LaScP2, film with its surfaces parallel to the (11-20) planes, about 12 Å thick (on the ordered crystal's own axes) by vdW-DF3-opt1 → density of states within about 0.2 eV of the Fermi level 0.272 states/eV per atom
Mg4NiO5(100) surface [#12], 8.6 Å film by r2SCAN meta-GGA → magnetic moment 0.2 μB per atom
ErCuAl [P-62m] by HSE06 hybrid DFT → density of states within about 0.2 eV of the Fermi level 0.452 states/eV per atom, spin polarisation near the Fermi level -2.16 %, largest spin moment on one atom 3.031 μB; vs experimental value: ordered moment 6.7 μB (for Er, neutron diffraction)
NiAl2, film with its surfaces parallel to the (100) planes, about 13 Å thick ({111} on the underlying cubic axes), with Si for the outermost Al by DFT-LDA → work function 5.0 eV
MgCd3Te4 [#6], neutral Cd-site vacancy (site 1 of 3), 32-atom cell by DD-r2SCANH → calculated widest gap near the Fermi level 1.711 eV, largest spin moment on one atom 0.288 μB
CaAl2SiO6 [#9], Zn replacing Al (4-fold site), 1 in 8 by HSE06 hybrid DFT → substitution energy 6.8 eV
Fe5B2Si [#140], Ni replacing Fe (3-fold site), 1 in 20 by PET-OMat-S (machine-learned potential) → substitution energy 0.2 eV
HfZr3Sb2P2 [#156], neutral Hf-site vacancy, 32-atom cell by optB88-vdW → density of states within about 0.4 eV of the Fermi level 0.475 states/eV per atom
In2Ga5Sb7 [P1], Sn substituting for Sb (site 5 of 7), 1 in 14 by r2SCAN meta-GGA → substitution energy 0.7 eV
K2SrThSe4 [#10], As replacing Se (next to 3 K, 2 Sr and 1 Th), 1 in 16 by r2SCAN meta-GGA → net spin moment of the cell 1 μB
CmPd3 [#221], neutral Cm-site vacancy, 32-atom cell by DFT (PBEsol) (remark: doubtful) → density of states within about 0.4 eV of the Fermi level 0.841 states/eV per atom
Ta5Rh4Pt [P4/mmm] by MACE-MPA-0 (machine-learned potential) → volume 16 Å³ per atom
MnGaGe [#129] by PBEsol+SOC (remark: doubtful: the result may owe much to the strain of another method's geometry) → largest spin moment on one atom 2.347 μB; vs experimental value: ordered moment 1.66 μB (Cu2Sb type, for Mn, M(I) site)
Hf2IrAl3 [#166] by DFT-LDA → density of states within about 0.4 eV of the Fermi level 0.662 states/eV per atom
Ca4Au5Si3 [#8], Sb replacing Si (site 3 of 3), 1 in 9 by DFT (PBEsol) → density of states within about 0.4 eV of the Fermi level 0.343 states/eV per atom
LuAlLa6O2 [#51] by r2SCAN+D3(BJ) → density of states within about 0.4 eV of the Fermi level 0.815 states/eV per atom
B8 MgTe, P replacing Mg, 1 in 24 by DFT (PBEsol) → substitution energy 3.3 eV
Cr4Ru [I4/m], (100) surface, 9.6 Å film by HSE12s → density of states within about 0.2 eV of the Fermi level 0.663 states/eV per atom
CuSn4(101) surface [#125], 8.6 Å film by DFT-LDA → surface energy 0.7 J/m²
SrFeCr2O8 [#164] by HSE06 hybrid DFT → density of states within about 0.4 eV of the Fermi level 0.198 states/eV per atom, spin polarisation near the Fermi level -100 %, largest spin moment on one atom 4.011 μB
CoIn [#191], Zn replacing In (site 2 of 2), 1 in 18 by DFT (PBEsol) → density of states within about 0.4 eV of the Fermi level 1.079 states/eV per atom, spin polarisation near the Fermi level -59.58 %, largest spin moment on one atom 1.058 μB
Sr2MgPoO6 [#12] by DD-RSH-CAM (remark: doubtful) → calculated widest gap near the Fermi level 4.114 eV
RuPt4NiGe4 [#38] by rVV10 → density of states within about 0.4 eV of the Fermi level 0.483 states/eV per atom
Sc5CN4 [I4/m], (001) surface, 9.0 Å film by HSE06 hybrid DFT → work function 4.4 eV
SrCeI4 [C2/c] by DFT (PBEsol) → lattice constant a 10.06 Å, lattice constant b 14.58 Å, lattice constant c 7.355 Å, density 5.483 g/cm³, mean distance to the nearest neighbour 3.277 Å, β of the conventional cell 124.4 °; vs experimental value: b = 14.783 Å (single crystal, single-crystal X-ray diffraction, on the paper's own axes)
MnWO4 [#2] by r2SCAN meta-GGA → density of states within about 0.4 eV of the Fermi level 0.176 states/eV per atom, largest spin moment on one atom 4.149 μB; vs experimental value: MnWO4 (P2/c): ordered moment 4.6 μB (for Mn, at a low temperature, by neutron powder diffraction, on a polycrystal)
NaH4AsO5 [P21/m], Mo substituting for As, 1 in 4 by r2SCAN meta-GGA → net spin moment of the cell 1 μB, largest spin moment on one atom 0.485 μB
galena (PbS) [#225], Ni replacing Pb, 1 in 16 by DFT (PBEsol) → substitution energy 1.9 eV
InGaAl4As6 [#8], neutral As-site vacancy (site 6 of 6), 36-atom cell, from the pure elements by vdW-DF-C09 (remark: doubtful: it includes the strain energy of another functional's geometry) → formation energy 2.9 eV
MgCdS2(11-20) surface [#160], 6.1 Å film by HISS → calculated smallest direct gap 3.787 eV
W2OsTe4 [#2] by mBEEF → electron effective mass 0.72 electron masses
Cu2Ge(001) surface [#129], 11.9 Å film by rMS-RPBEl (remark: doubtful) → density of states within about 0.2 eV of the Fermi level 0.392 states/eV per atom